orthorhombic HfCrSi [Pnma, orthorhombic] by DFT-PBE → volume 15.2 Å^3/atom
delta-WC by PET-MAD-S 1.6 (machine-learned potential) → volume 10.5 Å^3/atom; vs measured: volume = 10.38 Å³/atom (diffraction)
tetragonal Rb<sub>3</sub>NbO<sub>8</sub> [I-42m, tetragonal] by DFT-PBE → volume 17.8 Å^3/atom
monoclinic MoSn<sub>2</sub>Se<sub>6</sub> [C2/m, monoclinic] by rev-vdW-DF2 → volume 24.3 Å^3/atom
WC-type TaN by MS2 → volume 10.7 Å^3/atom; vs measured: volume = 10.78 Å³/atom (diffraction)
orthorhombic TaSbO<sub>5</sub> [Pmmm, orthorhombic] by MACE-MPA-0 (machine-learned potential) → volume 14.3 Å^3/atom
rock-salt CaS [Fm-3m] by PET-MAD-S 1.6 (machine-learned potential) → volume 23.2 Å^3/atom; vs measured: volume = 23.03 Å³/atom (diffraction)
cubic BaZrO3 [Pm-3m], at 3 GPa by DFT-PBE → volume 14.9 Å^3/atom; vs measured: BaZrO3 (Pm-3m) at ambient pressure: volume = 14.73 Å³/atom (diffraction)
rhombohedral In<sub>4</sub>NAs<sub>3</sub> [R3m, rhombohedral], -1.2% (10-10) biaxial strain by DFT (LDA) → volume 23.7 Å^3/atom
monoclinic ordered Sn<sub>0.375</sub>Ge<sub>0.625</sub> [Pm, monoclinic], external pressure of 2 GPa by GFN1-xTB (tight binding) → volume 26.3 Å^3/atom
trigonal TiO<sub>2</sub> [P3<sub>1</sub>21, trigonal], -1% (0001) biaxial strain by GFN1-xTB (tight binding) → volume 16.9 Å^3/atom; vs measured: unstrained TiO2 (P42/mnm): volume = 10.41 Å³/atom (diffraction)
trigonal SnO<sub>2</sub> [P3<sub>2</sub>21, trigonal] by PET-OMAD-S+D3(BJ) (machine-learned potential) → volume 15.0 Å^3/atom; vs measured: SnO2 (P42/mnm): volume = 11.92 Å³/atom (diffraction)
Fe3CoNi8 [Pmmm], -2.25% biaxial strain in the (100) plane by EAM (force field) → volume 10.9 Å^3/atom
CdCrSe2 [R3m], +1% uniaxial strain along [11-20] by DFT-PBEsol → volume 25.6 Å^3/atom
tetragonal MnCoNi<sub>6</sub> [P4/mmm, tetragonal], +3% [001] uniaxial strain by DFT-PBE → volume 11.3 Å^3/atom
InGaAl2O6 [R3], ordered, space group R3, 25% unlike pairs by SevenNet-l3i5 (machine-learned potential) → volume 10.1 Å^3/atom